First-principles data

crystal; symmetry; case; method; remark; result; expt.
Sr2ZrRuO6; I4/m; -; GGA-PBEsol; -; "a-axis lattice constant 5.636 angstrom; c-axis lattice parameter 8.075 angstrom; theoretical density 6.002 g/cc; mean NN distance 2.111 angstrom; distance from zirconium to the closest atom in its first coordination shell 2.064 angstrom; maximum distance from Zr to its first-shell neighbors 2.066 angstrom"; -
tungsten trisulfide; #191; -; GGA-PBEsol; -; "theoretical density 4.263 g/cc; mean NN distance 2.323 angstrom; a-axis lattice constant 9.028 angstrom; c-axis lattice parameter 4.636 angstrom; mean distance d_avg of the 2 nearest atoms from the S site 2.325 angstrom"; -
Na4Fe3NiO8; #166; -; PBE+U; -; maximum local spin moment 4.240 μB; -
NbS2; P-3m1; +1% biaxial strain in the (0001) plane; DFT-LDA; -; computed band gap 0.00 eV; unstrained NbS2 (phase not stated): band gap = 0 eV (a metal, no gap)
zinc-blende beryllium oxide; -; -; HSE; -; computed minimum direct energy gap 9.466 eV; BeO (wurtzite, P63mc): band gap = 10.6 eV
Ru2Pd2Si3Ge; #6; -; DFT-LDA; -; computed band gap 0.00 eV; -
Ca3Ag3P2Bi; #174; -; GGA-PBE; without LO-TO splitting; highest optical phonon frequency at Γ 222 cm⁻¹; -
Ga2BAs3; P3m1; -1% biaxial strain in the (0001) plane; MACE-MPA-0 (machine-learned potential); -; lowest zone-center optical phonon frequency (negative if imaginary) 56.94 cm⁻¹; -
boron nitride; -; 2D slab; SCAN; -; directionally averaged hole effective mass (harmonic mean) 0.639 m₀; -
PbHgS2; P3m1; on the lattice of PbCdS2; mBJ; -; directionally averaged hole effective mass (harmonic mean) 0.851 m₀; -
cubic perovskite europium titanate; -; +1% strain applied along the [110] axis; GGA-PBE; -; "maximum local spin moment 6.497 μB; energy difference ΔE with respect to the unstrained lattice 0.816 meV per atom; σ_uniaxial (tensile > 0) 2.406 GPa"; -
TiRuPb; P-62m; at 2 GPa; GGA-PBEsol; -; "a-axis lattice constant 6.884 angstrom; c-axis lattice parameter 3.925 angstrom; theoretical density 11.01 g/cc; mean NN distance 2.689 angstrom; mean distance d_avg of the 9 nearest atoms from the Pb site 2.752 angstrom"; -
ZrSi2O6; C2/c; -; MACE-MPA-0 (machine-learned potential); -; cell volume per atom 13.3 Å^3/atom; -
Na3LiCl3I; R3m; -; GGA-PBEsol; -; cell volume per atom 23.1 Å^3/atom; -
AlB3N4; #25; under 4 GPa; GFN1-xTB (tight binding); -; computed minimum direct energy gap 1.243 eV; -
TiSe2O6; P21/c; +1.6% biaxial strain in the (001) plane; MACE-MPA-0 (machine-learned potential); -; cell volume per atom 15.4 Å^3/atom; unstrained TiSe2O6 (P21/c): volume = 13.75 Å³/atom (diffraction)
aluminum nitride; #194; relaxed from the NiAs structure type; GGA-PBEsol; -; bulk modulus B 252 GPa; AlN (P63mc): bulk modulus = 200 GPa
GaAlNP; #8; (010)-plane biaxial strain: -3%, cell clamped out of plane; GGA-PBE; -; computed minimum direct energy gap 0.435 eV; -
Cu2CdSnO4; #164; under 8 GPa; GGA-PBEsol; -; "spin polarization near the Fermi level -29.90 %; maximum local spin moment 0.163 μB"; -
GST124; -; 2D slab, uniaxial strain of -0.5% in the sheet plane, transverse to the shortest primitive vector; GGA-PBEsol; doubtful; VBM depth below vacuum 4.50 eV; -
AgBaLaTeO6; #216; -; SevenNet-l3i5 (machine-learned potential); without LO-TO splitting; highest optical phonon frequency at Γ 662 cm⁻¹; -
CsRbPb2I6; #123; -; HSE; -; computed band gap 1.87 eV; -
3C-silicon carbide; #216; -; PBE+D3; -; bulk modulus B 219 GPa; bulk modulus = 227 GPa (3C, Raman)
Sb2SeTe2; #12; (001)-plane biaxial strain: +1%; HSE03; -; computed band gap 0.23 eV; unstrained Sb2SeTe2 (alloy, R-3m): band gap = 0.24 eV (300 K, infrared transmission)
MgZnGe2O6; #146; -; SevenNet-0 (machine-learned potential); -; lowest zone-center optical phonon frequency (negative if imaginary) 120.6 cm⁻¹; -
WV3SeTe7; #6; (001)-plane biaxial strain: +0.5%; r²SCAN; -; computed band gap 0.00 eV; -
calcium sulfate; #216; under 2 GPa; revPBE; -; computed band gap 5.45 eV; -
Ti4GeSi7; #5; -; GGA-PBE; -; cell volume per atom 14.4 Å^3/atom; -
marcasite-type osmium diphosphide; -; -; PET-MAD-S 1.6+D3(BJ) (machine-learned potential); -; cell volume per atom 14.5 Å^3/atom; volume = 14.64 Å³/atom (diffraction)
ScAl3O6; #8; -; GGA-PBEsol; -; directionally averaged hole effective mass (harmonic mean) 2.148 m₀; -
AgAuBr2; #156; under 2 GPa; PBE+D3(BJ); -; (V − V_0)/V_0 -6.875 %; -
Al4Se3Te3; #10; (001)-plane biaxial strain: -1.5%; PBE+D3(BJ); -; "maximum distance from Te to its first-shell neighbors 2.851 angstrom; strain along the (001) plane normal 1.723 %"; -